According to HSE06@PBE, InGa3O6 (space group R3) has a theoretical minimum direct band gap of 3.507 eV. As measured, In0.5Ga1.5O3 (alloy, monoclinic beta-Ga2O3 type (dominant), C2/m) has a band gap of 4.55 eV (film).
At the HSE06@PBE level, W3MoO12 (space group I4mm) (+2% uniaxial strain along [110]) shows a theoretical minimum direct band gap of 1.992 eV.
According to r²SCAN, Al2In2AuCo (space group R-3m, No. 166) has a mean atomic volume of 19.3 Å3/atom.
According to GGA-PBE, Ni3Co2Fe5 (space group P2/m, No. 10) (-1% uniaxial deformation along [010]) has a net magnetization of 1.72 Bohr magnetons per atom.
At the PW91 level, a 2D sheet of SnVSe4 shows a work function Φ of 5.68 eV.
According to r²SCAN, Pb2MnBa (space group I4/mmm, No. 139) has a D(E) averaged from about 0.2 eV below to about 0.2 eV above EF of 0.622 states/eV per atom and a max. atomic spin moment ms of 4.003 Bohr magnetons.
At the r²SCAN+rVV10 level, NbSbBr (space group P3m1) (-1% biaxial strain in the (0001) plane) shows a D(E) averaged from about 0.2 eV below to about 0.2 eV above EF of 0.556 states/eV per atom and a mean Fermi speed of 4.159 10⁵ m/s.
At the LDA level, Sn2ZrTiO6 (space group P4mm) shows a mean atomic volume of 12.9 Å3/atom.
According to WC, Sn2PbBaO6 (space group P4/mmm, No. 123) has a conduction-band effective mass of 0.20 m₀.
At the GGA-PBEsol level, a sheet of MgCl2 shows a valence band maximum below the vacuum level of 8.23 eV.
At the GGA-PBE level, CaGaSnH (space group P3m1) shows a mean atomic volume of 20.7 Å3/atom. Experimentally, it has a volume of 20.68 Å³/atom (diffraction).
According to SevenNet-0 (machine-learned potential), ZnSiO3 (space group Pnma) has a lowest zone-center optical phonon frequency (negative if imaginary) of 113.3 cm⁻¹.
According to GW (G0W0 from PBE), tin dioxide (space group P3121, No. 152) (under 5 GPa) has a theoretical energy band gap of 2.51 eV. As measured, SnO2 (tetragonal) at ambient pressure has a band gap of 3.6 eV (bulk value).
According to GGA-PBEsol, yttrium scandate (space group P3m1, No. 156) has a hole effective mass (harmonic mean over directions) of 0.884 m₀.
At the r²SCAN level, Mo2GaLiO8 (space group P-1, No. 2) ((010) plane strained biaxially by -1.2%) shows a strain energy Es of 1.360 meV atom⁻¹ and a mean in-plane stress σ∥ (positive = tensile) of -1.264 GPa.
According to GGA-PBE, TaNbSe3 (space group P21/m) (-1.5% uniaxial strain along [010]) has a maximum first-shell bond length around tantalum of 2.741 angstrom and an average transverse strain of 0.362 %.
According to WC, WTaSi2 (space group Pmmm, No. 47) (under 3 GPa) has a D(E) averaged from about 0.2 eV below to about 0.2 eV above EF of 0.513 states/eV per atom and a mean Fermi speed of 6.777 10⁵ m/s.
According to LDA, a 2D sheet of Al3TeSeS has an EA of 4.10 eV.
According to GGA-PBEsol, NbLiS3 (space group R-3, No. 148) has a unit-cell parameter a of 6.144 angstrom, a unit cell dimension c of 17.33 angstrom, a ρ of 3.446 g/cm3, an avg. NN distance rNN of 2.368 angstrom, a shortest center-to-vertex distance in the S coordination polyhedron of 2.332 angstrom and a maximum first-shell bond length around sulfur of 2.592 angstrom.
According to GGA-PBEsol, Hg2SSe (space group P-4m2) (+1% uniaxial strain along [001]) has a unit-cell parameter a of 4.235 angstrom, a unit cell dimension c of 6.081 angstrom, a ρ of 7.799 g/cm3, an avg. NN distance rNN of 2.586 angstrom, a shortest center-to-vertex distance in the Se coordination polyhedron of 2.651 angstrom and a maximum first-shell bond length around selenium of 2.651 angstrom.
According to r²SCAN, Nb5TaC6 (space group R32, No. 155) (under 3 GPa) has a D(E) averaged from about 0.4 eV below to about 0.4 eV above EF of 0.709 states/eV per atom.
According to GGA-PBEsol, ZnBeO2 (space group I-42d, No. 122) has a unit-cell parameter a of 4.257 angstrom, a unit cell dimension c of 7.947 angstrom, a ρ of 4.908 g/cm3 and an avg. NN distance rNN of 1.738 angstrom.
According to GGA-PBEsol, MgZnO2 (space group Cm) has a conduction-band effective mass of 0.26 m₀.
At the PBE0 level, α-Bi2SeO5 (space group Aem2, No. 39) (remark: doubtful: the step to a band edge, which was taken from another method's bands, may not hold here) shows a theoretical energy band gap of 4.66 eV.
According to HSE, a 2D sheet of cadmium iodide (biaxial strain ε∥ = -0.8%) has a theoretical energy band gap of 3.47 eV.
According to GGA-PBE, Pd3IrSi4 (space group Pm, No. 6) (-1.5% uniaxial deformation along [001]) has a maximum first-shell bond length around palladium of 2.929 angstrom and an average transverse strain of 0.575 %.
At the PBE0@PBE level, 2H-gallium arsenide shows a theoretical minimum direct band gap of 1.872 eV. Measurements on GaAs (F-43m) find a band gap of 1.42 eV (298 K, direct).
At the MACE-MPA-0 (machine-learned potential) level, NaAuTe4 (space group P2/c, No. 13) (remark: doubtful: it relaxed to a cell whose proportions differ from the given one's by over 8%; without LO-TO splitting) shows a top zone-centre optical mode of 171 cm⁻¹.
At the GGA-PBE level, Cr3Ru3B (space group Fd-3m) shows a unit-cell parameter a of 11.16 angstrom.
According to B3LYP, NiPtK4H4 (space group P4/mmm, No. 123) (-2% uniaxial deformation along [110]) has a theoretical minimum direct band gap of 1.468 eV.
At the GGA-PBEsol level, AlTaTi2C2 (space group P63/mmc, No. 194) shows a unit-cell parameter a of 3.089 angstrom, a unit cell dimension c of 18.51 angstrom, a ρ of 7.114 g/cm3, an avg. NN distance rNN of 2.233 angstrom, a shortest center-to-vertex distance in the C coordination polyhedron of 2.080 angstrom and a maximum first-shell bond length around carbon of 2.224 angstrom.
According to GGA-PBEsol, FeMoPAs (space group P3m1) has a formation energy of -0.43 eV/atom.